Q: What does r²SCAN give for Se1 Si1 Y2 (space group P4/mmm, tetragonal)?
A: The resistivity at 300 K is 21 μΩ cm.

Task: estimate the HSEsol result for HfTiNbCu (space group P4mm).
Answer: density of states within about 0.2 eV of the Fermi level 0.839 states/eV per atom and mean Fermi velocity 4.160 10⁵ m/s

Task: estimate the MACE-MPA-0 (machine-learned potential) result for Al1 As3 In3 P1 (space group R3m, rhombohedral) (+3% uniaxial strain along [1-100]) (remark: without LO-TO splitting).
Answer: top optical phonon 327 cm⁻¹

Task: estimate the DFT-LDA result for K1 S1 Se1 Y1 (space group R3m, rhombohedral).
Answer: volume 26 Å³ per atom

Q: What does GGA-PBEsol give for alpha-silver gallium oxide (space group R$\bar{3}$m, rhombohedral) (at 10 GPa)?
A: The volume is 11 Å³ per atom.
In experiments on AgGaO2 (Pna21) at ambient pressure, the volume is 13.59 Å³/atom (293 K, diffraction).

Q: What does HSE12s give for B2 Ir1 La1 Ru1 (space group I$\bar{4}$m2, tetragonal)?
A: The calculated band gap is 0.0 eV.

Q: What does HSE give for Al2 Fe1 Rh3 (space group P4/mmm, tetragonal) (+3% uniaxial strain along [100])?
A: The volume is 13 Å³ per atom.

Q: What does GGA-PBEsol give for Co4 Ir1 Mn1 (space group F$\bar{4}$3m, cubic)?
A: The largest spin moment on one atom is 3.340 μB, the Poisson's ratio (Hill average) is 0.309, the longitudinal speed of sound in a polycrystal is 5.705 km/s, the transverse speed of sound in a polycrystal is 2.999 km/s and the elastic Debye temperature is 440.4 K.

Task: estimate the GGA-PBEsol result for Ac1 K2 Sb1 Se4 (space group P2/m, monoclinic) (on the lattice of K2AcSbTe4).
Answer: calculated smallest direct gap 1.217 eV

Task: estimate the PET-MAD-S 1.6 (machine-learned potential) result for Ag1 La1 Te1 (space group P4/nmm, tetragonal).
Answer: lowest optical phonon at the zone centre (negative if imaginary) 38.20 cm⁻¹

Task: estimate the HSE result for Ge6 Hf2 Ti1 (space group C222, orthorhombic).
Answer: volume 17 Å³ per atom

Task: estimate the PET-OMat-S (machine-learned potential) result for Co1 Fe2 Ir6 (space group P$\bar{3}$1m, trigonal) (+4.5% biaxial strain in the (0001) plane).
Answer: energy relative to the unstrained cell 90.27 meV/atom and mean in-plane stress, positive in tension 21.48 GPa

Q: What does PET-OMAD-S (machine-learned potential) give for C5 Ge1 Si4 (space group Imm2, orthorhombic)?
A: The elastic Debye temperature is 980.0 K.

Task: estimate the r²SCAN result for MoVTe4 (space group P-6m2) (-4.5% uniaxial strain along [1-100]).
Answer: largest spin moment on one atom 1.193 μB

Task: estimate the r²SCAN result for As1 In4 P1 Sb2 (space group I$\bar{4}$, tetragonal).
Answer: energy of formation -0.3 eV per atom

Q: What does GGA-PBEsol give for Au1 C2 S1 Ti4 (space group P$\bar{6}$m2, hexagonal)?
A: The density of states within about 0.2 eV of the Fermi level is 0.588 states/eV per atom, the shear modulus (Hill average) is 82.50 GPa, the Young's modulus (Hill average) is 215.1 GPa, the elastic constant C11 is 309.2 GPa, the elastic constant C12 is 118.8 GPa and the elastic constant C13 is 113.3 GPa.